DFT-PBE gives Si replacing Al (site 2 of 3) in Al₃CrO₆ (space group R3, no. 146) (1 in every 12 substituted) a calculated max. energy gap near E_F of 2.202 eV and a calculated HOMO-LUMO gap of 0.000 eV.

GFN1-xTB (tight binding) predicts that Al replacing Si in ordered Sn₀.₁Si₀.₄Ge₀.₅ (space group I4̄, no. 82) (1 in every 12 substituted) has a calculated max. energy gap near E_F of 0.344 eV and a calculated HOMO-LUMO gap of 0.000 eV.

DFT-PBEsol gives Sn replacing Zn in ZnCaO₂ (space group P4̄m2, no. 115) (1 in every 8 substituted) a calculated max. energy gap near E_F of 0.507 eV and a calculated HOMO-LUMO gap of 0.507 eV.

DFT-r2SCAN predicts that C substituting for N (site 3 of 3) in Y2ScIn3N6 (space group C2) (16.7% C) has a calculated max. energy gap near E_F of 0.647 eV and a calculated HOMO-LUMO gap of 0.000 eV.

PBE+D3(BJ) gives barium metaplumbate (BaPbO₃) (space group Imma, no. 74) a calculated max. energy gap near E_F of 0.298 eV and a calculated HOMO-LUMO gap of 0.298 eV.

PBE+D3 predicts that a neutral vacant O site (next to 1 Cd and 3 In) in In₄ZnCdO₈ (space group F4̄3m, no. 216) (cell size N_atoms = 28) has a calculated max. energy gap near E_F of 0.480 eV and a calculated HOMO-LUMO gap of 0.480 eV.

HSE06@PBE predicts that Al4In7GaN12 (space group P3m1) has a calculated max. energy gap near E_F of 1.524 eV and a calculated HOMO-LUMO gap of 1.524 eV.

HSE06@PBE gives ordered In₀.₅Al₁.₅O₃ (space group Cm, no. 8) a calculated max. energy gap near E_F of 4.979 eV and a calculated HOMO-LUMO gap of 4.979 eV.

HSE06@PBE predicts that Al₄Te₂SeS (space group P3m1, no. 156) has a calculated max. energy gap near E_F of 1.550 eV and a calculated HOMO-LUMO gap of 1.550 eV.

DFT (LDA) predicts that neutral antisite Sc on the Sb sublattice in ScGe₂SbTe₅ (space group P3m1, no. 156) (cell size N_atoms = 36) has a calculated max. energy gap near E_F of 0.605 eV and a calculated HOMO-LUMO gap of 0.605 eV.

DFT (LDA) gives Cl substituting for S in Janus SnSSe (space group P3m1) (1 in 9) a calculated max. energy gap near E_F of 0.578 eV and a calculated HOMO-LUMO gap of 0.000 eV. Experiment gives SnSSe (alloy, P-3m1) a band gap of 1.59 eV (nanostructure, diffuse reflectance).

DFT-r2SCAN gives a neutral vacant Sb site in cubic gallium antimonide (cell size N_atoms = 32) a calculated max. energy gap near E_F of 0.265 eV and a calculated HOMO-LUMO gap of 0.000 eV. As measured, undoped GaSb (sphalerite, F-43m) has a band gap of 0.72 eV.

HSE03 predicts that a neutral S interstitial in rock-salt MgS (space group Fm-3m) (32-atom cell) has a calculated max. energy gap near E_F of 3.268 eV and a calculated HOMO-LUMO gap of 3.268 eV.

DFT-PBE gives GeSi₂N₄ (space group Imma, no. 74) a calculated max. energy gap near E_F of 1.853 eV and a calculated HOMO-LUMO gap of 1.853 eV.

HSE03 predicts that MoSeTe (space group P6̄m2, no. 187) has a calculated max. energy gap near E_F of 0.842 eV and a calculated HOMO-LUMO gap of 0.842 eV.

DFT-PBEsol gives a neutral vacant Se site in FeKSe₂ (space group C2/c, no. 15) (cell size N_atoms = 32) a calculated max. energy gap near E_F of 0.297 eV and a calculated HOMO-LUMO gap of 0.297 eV.

DFT-PBE gives S replacing P in wurtzite aluminum phosphide (space group P6₃mc, no. 186) (x_S = 5.56%) a calculated max. energy gap near E_F of 1.968 eV and a calculated HOMO-LUMO gap of 0.000 eV. Measurements on undoped AlP (F-43m) find a band gap of 2.45 eV (300 K, indirect).

DFT (LDA) predicts that CoNaCl₃ (space group Cmcm, no. 63) has a calculated max. energy gap near E_F of 0.433 eV and a calculated HOMO-LUMO gap of 0.000 eV.

HSE06@PBE gives neutral O in an interstitial position in ordered In₀.₇₅Ga₀.₂₅Te (space group P3m1, no. 156) (cell size N_atoms = 32) a calculated max. energy gap near E_F of 0.776 eV and a calculated HOMO-LUMO gap of 0.776 eV.

DFT-PBE gives neutral Cu in an interstitial position in ordered Al₀.₅Ga₀.₅N (space group P3m1, no. 156) (cell size N_atoms = 36) a calculated max. energy gap near E_F of 2.333 eV and a calculated HOMO-LUMO gap of 0.000 eV.

GFN1-xTB (tight binding) predicts that neutral Li in an interstitial position in MoW₃S₆Se₂ (space group P3m1, no. 156) (cell size N_atoms = 36) has a calculated max. energy gap near E_F of 0.939 eV and a calculated HOMO-LUMO gap of 0.000 eV.

PBE0 predicts that a neutral Zr vacancy in Cs2ZrBr3I3 (space group R3m) (36-atom cell) (remark: doubtful) has a calculated max. energy gap near E_F of 2.181 eV.

RPBE+D3 gives neutral antisite Cu on the In sublattice (site 2 of 2) in In₂CuLiSe₄ (space group I4̄, no. 82) (cell size N_atoms = 32) a calculated max. energy gap near E_F of 0.534 eV and a calculated HOMO-LUMO gap of 0.000 eV. In experiments on undoped In2CuLiSe4 (alloy, I-42d), the band gap is 1.5 eV.

revPBE gives a neutral vacant Se site (next to 4 Mg and 2 Zn) in ordered Mg₀.₈Zn₀.₂Se (space group I4/m, no. 87) (cell size N_atoms = 30) a calculated max. energy gap near E_F of 1.268 eV and a calculated HOMO-LUMO gap of 0.039 eV.

HSE06@PBE gives GeSiO4 (space group Cmmm) a calculated max. energy gap near E_F of 4.635 eV and a calculated HOMO-LUMO gap of 4.635 eV.

revTPSS gives P replacing S in a sheet of WSSe (1 in every 12 substituted) a calculated max. energy gap near E_F of 1.517 eV and a calculated HOMO-LUMO gap of 0.137 eV.

MS2 gives Ge substituting for Si (site 2 of 2) in Ba3SrSi8 (space group R32) (1 in 16) a calculated max. energy gap near E_F of 0.248 eV and a calculated HOMO-LUMO gap of 0.248 eV.

TPSS gives C replacing N in spinel germanium nitride (1 in every 16 substituted) a calculated max. energy gap near E_F of 1.490 eV and a calculated HOMO-LUMO gap of 0.000 eV.

LAK gives Sb replacing Sn in Pb₂SnSe₂Te (space group C2/m, no. 12) (1 in every 5 substituted) (remark: doubtful: the cells may differ in a second way, such as a distortion that only some of them made, so their differences needn't come from the stated change) a calculated max. energy gap near E_F of 0.465 eV.

HSE06@PBE gives ZrSSe (space group P3m1, no. 156) a calculated max. energy gap near E_F of 1.366 eV and a calculated HOMO-LUMO gap of 1.366 eV. Experimentally, ZrSSe (P-3m1) has a band gap of 1.46 eV (single crystal, n-type, approximate).

DFT-PBE gives a neutral vacant Si site (site 2 of 2) in ZrHfSi₂O₈ (space group I4̄m2, no. 119) (cell size N_atoms = 36) a calculated max. energy gap near E_F of 3.753 eV and a calculated HOMO-LUMO gap of 0.000 eV.

DFT-PBE predicts that Al₂GaInN₄ (space group Pm, no. 6) has a calculated max. energy gap near E_F of 1.389 eV and a calculated HOMO-LUMO gap of 1.389 eV.